First-principles data

Ag$_{3}$Zn$_{4}$Al$_{4}$ (#2), (100) face, 14.1 Å film by HSE06 → work function 4.32 eV
Mg$_{5}$CuZn$_{4}$ (#123) by LDA → density of states within about 0.4 eV of the Fermi level 0.279 states/eV per atom
H$_{6}$AlO$_{4}$I (#15), S-for-I substitution, 1 in 4 by SOGGA → net spin moment of the cell 1 μB, largest spin moment on one atom 0.508 μB
BiTeO$_{4}$ (#1) by DSH → theoretical widest gap near the Fermi level 4.499 eV, theoretical gap between filled and empty levels 4.499 eV
ZrVSe$_{4}$ (#10), 2D sheet, 1 layer by LDA (remark: doubtful: it includes the strain energy of another functional's geometry) → formation energy -0.85 eV/atom
IrAgGe$_{2}$ (#31) by MACE-MPA-0 (machine-learned potential) → formation energy -0.01 eV/atom
InAl$_{6}$N$_{7}$ (#44) by BLYP (remark: doubtful: it includes the strain energy of another functional's geometry) → formation energy -1.25 eV/atom
Si11C (P-4m2), neutral Cu interstitial, 48-atom cell by HSE06 → density of states within about 0.4 eV of the Fermi level 0.096 states/eV per atom
zinc-blende aluminum monophosphide (#216), Mo-for-Al substitution, 1 in 27 by r2SCAN (remark: doubtful: the moment doesn't fit the electron count, so bands are partly filled on this k-mesh) → net spin moment of the cell 2.75 μB, largest spin moment on one atom 1.723 μB
Sr$_{2}$AlGeP (#11), (010) face, 4.2 Å film by r2SCAN → surface energy 0.61 J/m2
In$_{4}$Ga$_{3}$Sb$_{7}$ (#146), neutral Sb monovacancy (site 1 of 3), 28-atom cell by HISS → largest spin moment on one atom 0.113 μB
Pb4SnSe2Te3 (C2/m), (010) surface, 4.4 Å film by r2SCAN → surface energy 0.19 J/m2
Cd$_{2}$Hg$_{3}$Te$_{5}$ (#44), (100) face, 9.2 Å film by PBEsol → surface energy 0.21 J/m2
ScZr8, (001) film, about 9 Å thick by HSE06 (remark: doubtful: this k-mesh is coarse for a metal) → work function 3.72 eV
Ba$_{3}$Mn$_{3}$Zn$_{3}$Se$_{8}$S (#8), far pair by PBEsol (remark: not the ground state) → net spin moment of the cell 30 μB, largest spin moment on one atom 4.416 μB, interaction energy of the pair (negative for attraction) -0.118 eV
MgPd$_{2}$As (#62), (001) face, 11.2 Å film by r2SCAN → surface energy 1.00 J/m2
Ag$_{2}$TeI$_{6}$ (#162), 2D sheet, 4 layers by MGGAC → ionization energy 6.31 eV
Ti$_{4}$C$_{3}$S (#194), F-for-C substitution (site 2 of 2), 5.56% F by r2SCAN → density of states within about 0.4 eV of the Fermi level 0.335 states/eV per atom
kotulskite (PdTe) (P63/mmc) by SOGGA → volume 20.7 Å³/atom; vs experiment: volume 21.17 Å³/atom (diffraction)
Sr$_{2}$In$_{2}$O$_{5}$ (#12), (100) face, 19.2 Å film by SevenNet-0 (machine-learned potential) → surface energy 0.47 J/m2
Mg$_{4}$Pt$_{2}$AgPd$_{5}$ (#12) by PBEsol → density of states within about 0.4 eV of the Fermi level 0.443 states/eV per atom, energy of mixing from Mg2PtPd3 and Mg2PtAg3 in the Cmmm structure -8.334 meV/atom
K2MnCl4Br2 (I4/mmm), (101) surface, 11.3 Å film by r2SCAN → largest spin moment on one atom 3.068 μB
Y$_{6}$C$_{2}$NTe$_{3}$ (#12) by LDA → theoretical band gap 0.00 eV
Ca$_{2}$VO$_{4}$ (#55), (010) face, 13.7 Å film by HSE06 → electron affinity 1.07 eV
Hf$_{2}$TiMo$_{9}$ (#71) by HSE06 → density of states within about 0.4 eV of the Fermi level 0.504 states/eV per atom, energy of mixing from TiMo3 and HfMo3 in the Immm structure 6.076 meV/atom
TiHg (#123) by PBEsol (remark: doubtful) → net magnetic moment 0.33 μB/atom
KCd4As3 (R-3m), Se substituting for As (8-fold site), 1 in 12 by r2SCAN → density of states within about 0.4 eV of the Fermi level 0.116 states/eV per atom
LaCrAs$_{2}$ (#166), (11$\bar{2}$0) face, 6.0 Å film by r2SCAN → density of states within about 0.2 eV of the Fermi level 0.504 states/eV per atom, spin polarisation near the Fermi level 56.17 %, largest spin moment on one atom 3.517 μB
AgGaSeSO8 (Cm) by HSE06 → mean electron effective mass 0.49 m_e
K$_{8}$Au$_{2}$TeCl$_{5}$ (#65), far pair by HSE06 → net spin moment of the cell 2 μB, largest spin moment on one atom 0.665 μB
TiTaB$_{3}$ (#63), (001) face, 6.1 Å film by HSE03 → density of states within about 0.2 eV of the Fermi level 0.332 states/eV per atom
Y2RuCo, (110) film, about 7 Å thick, with Fe for the outermost Co by r2SCAN → net magnetic moment 0.57 μB/atom